DFT results

TM gives gamma′-Co4N a calculated bandgap energy of 0.00 eV. PBEsol+D3(BJ) predicts that BaLaS2H (P4/nmm) (remark: doubtful: the gap is so narrow that the bands may be crossed or inverted) has a calculated bandgap energy of 0.06 eV. DFT (PBEsol) gives Y3Si2C2 (I4/mmm) a calculated bandgap energy of 0.00 eV. r2SCAN+rVV10 gives ordered Tl2S0.5Se0.5 (C2/m) a calculated bandgap energy of 0.00 eV. HSEsol predicts that Rh2Pt2Cu3 (C2/m) (fixed Co2Pt2Cu3 cell) has a calculated bandgap energy of 0.00 eV. HSE06+D3 gives TiSn3SSe7 (P3m1) (-1.5% isotropic strain within the (0001) plane) a calculated bandgap energy of 0.59 eV. DFT (PBEsol) gives RuAu6Al (P4/mmm) a calculated bandgap energy of 0.00 eV. DFT (PBEsol) gives Mn3FePd4 (P2/m) (-1% isotropic strain within the (001) plane) a calculated bandgap energy of 0.00 eV. HSE06 hybrid DFT predicts that PbBiSe2F (P4/nmm) has a calculated bandgap energy of 1.18 eV. HSE06+D3 predicts that ZrTiSnS6 (R3) has a calculated bandgap energy of 1.30 eV. PBE0 predicts that HfMnIrSn (F-43m) has a calculated bandgap energy of 1.96 eV. HSE06 hybrid DFT predicts that Na2SO3 (P2_1/c) (fixed Ag2SO3 cell) has a calculated bandgap energy of 6.46 eV. r2SCAN meta-GGA gives TaMo3Se8 (Imm2) a calculated bandgap energy of 0.00 eV. DFT (PBEsol) gives Ga2AlB2P5 (R3m) (uniaxially strained by -2% along [0001]) a calculated bandgap energy of 0.50 eV. HSE06 hybrid DFT predicts that Mg2PbF6 (P-31m) has a calculated bandgap energy of 6.77 eV. Experimentally, AgCNS (C2/c) has a band gap of 3.4 eV (powder, nanostructure, diffuse reflectance). GW (G0W0 from r2SCAN) gives orthorhombic AgCNS a calculated bandgap energy of 3.91 eV. r2SCAN+D4 predicts that AuGaSe2 (P-4m2) has a calculated bandgap energy of 0.00 eV. MS1 gives InGa2BSb4 (P-4m2) a calculated bandgap energy of 0.00 eV. Experiment gives Ne (solid, Fm-3m) a band gap of 21.4 eV (single crystal). GLLB-SC gives Ne (Im-3m) a calculated bandgap energy of 21.70 eV. HSE06 hybrid DFT predicts that Nb3W2Mo3 (Immm) (-2% isotropic strain within the (001) plane) has a calculated bandgap energy of 0.00 eV. HSE06 hybrid DFT predicts that Hf9Pd11 (I4/m) (fixed Hf9Ni11 cell) has a calculated bandgap energy of 0.00 eV. HSE06 hybrid DFT predicts that Au2GeSe3 (Cc) has a calculated bandgap energy of 1.47 eV. BEEF-vdW gives Ga5N2PSb2 (R3m) (under an applied pressure of 7.5 GPa) a calculated bandgap energy of 0.00 eV. HSE06 hybrid DFT predicts that RhCo4Ga5 (P4/mmm) (uniaxially strained by -0.5% along [001]) has a calculated bandgap energy of 0.00 eV.